Calculated properties

HfInAg3O5 in P4mm by r2SCAN => enthalpy of formation -1.4 eV per atom
Sr2RuO5 in P21/c by r2SCAN => site magnetic moment (max.) 0.87 μ_B, net magnetization 0.00 T, magnetic energy difference ΔE = E_other − E_FM (lowest-energy other order) -7 meV per magnetic atom
Au36Cs35 in P-6m2 by r2SCAN => volume per atom 41 Å^3/atom
Na3CoO7C2 in P1 by r²SCAN+U => enthalpy of formation -1.6 eV per atom
Nb6NaSe8 in P-3 by PBEsol+DMFT at 600 K with a fixed double counting => minimum of the magnetic-ion character at the VBM and at the CBM (DMFT, 0 if gapless or if the gap is set by a wide band) 0.00 %
W4HfC5 in R-3m by r2SCAN => volume per atom 11 Å^3/atom
UAu2Te6 in C2/m by r²SCAN+rVV10 (remark: the magnetic order is undecided) => site magnetic moment (max.) 2.38 μ_B, net magnetization 0.11 T, absolute DOS spin polarization at E_F 34 %
Cu7O4(AsO4)F4 in Fdd2 by r2SCAN => G 39 GPa, Young's modulus 107 GPa
Ni3MoTi4 in Pmm2, (110) surface, nonmagnetic calculation by r2SCAN (remark: perhaps lowered by a distortion) => surface energy γ 1.9 J m⁻²
SrTi3O4 in P21/m by r²SCAN+U => volume per atom 13 Å^3/atom
B1 CaTe by r²SCAN+rVV10 => calculated bandgap 1.9 eV [lab value: optical gap 4.1 eV]
ZnGe2(NH3)2(CH3)2SeS3 in P1, start: r²SCAN by G₀W₀@r²SCAN => minimum direct G0W0 band gap (r2SCAN starting point) 4.93 eV, difference between the direct and fundamental band gaps (G0W0 from r2SCAN) 0.00 eV
NbTi3As5 in Cm by r²SCAN+rVV10 => volume per atom 18 Å^3/atom
FeMnF6 in P21/c by r²SCAN+U (remark: the magnetic order is undecided) => magnetization M 0.5 Bohr magnetons per atom
Mn3NiMg4O8 in C222 by r²SCAN+U (remark: the magnetic order is undecided) => magnetization M 0.0 Bohr magnetons per atom
MnVY2C3 in C2/m by r2SCAN => K_0 126 GPa
Be2SiO4 in Pmn21, temperature: 300 by Boltzmann equation in PET-MAD, on a structure that the potential relaxed and DFT didn't => average lattice thermal conductivity at 300 K from the Boltzmann transport equation with a machine-learned potential 78.42 W/mK, highest principal lattice thermal conductivity at 300 K from the Peierls–Boltzmann equation with a machine-learned force field 95.15 W/mK, lattice thermal conductivity along the least conductive direction at 300 K (BTE, machine-learned potential) 61.04 W/mK, κ_L anisotropy (max/min) at 300 K from the phonon BTE with an ML potential 1.56, average isotopically pure lattice thermal conductivity at 300 K (BTE, machine-learning potential) 79.29 W/mK, mean ratio of phonon linewidth to phonon frequency at 300 K from the Boltzmann equation with MLIP force constants 0.37 %
Bi4OTe3IF3 in Cm by r²SCAN+rVV10 => enthalpy of formation -1.1 eV per atom
AgCo2Zr in P-1 by r2SCAN => enthalpy of formation -0.1 eV per atom
SrI2 in Pnma by the relaxation of a second structure type (r²SCAN) => DFT energy gap shift ΔE_g on conversion to the rutile-type polymorph 0.02 eV, volume change on transformation to the rutile structure 12.1 %
Ti2Ru2Si in P63/mmc by r2SCAN => volume per atom 14 Å^3/atom
BeMnS2 in R3m by HSE06 => calculated lowest direct bandgap 3.03 eV
MoLiO3 in R3c by r2SCAN => G 102 GPa, Young's modulus 246 GPa
Co4MnTiGe2 in Amm2 by r2SCAN => density ρ 8.34 g/cm³, energy relative to competing phases 82 meV atom⁻¹, cohesive energy 4.63 eV per atom, electronic density of states at the Fermi level N(E_F) 0.31 per eV per atom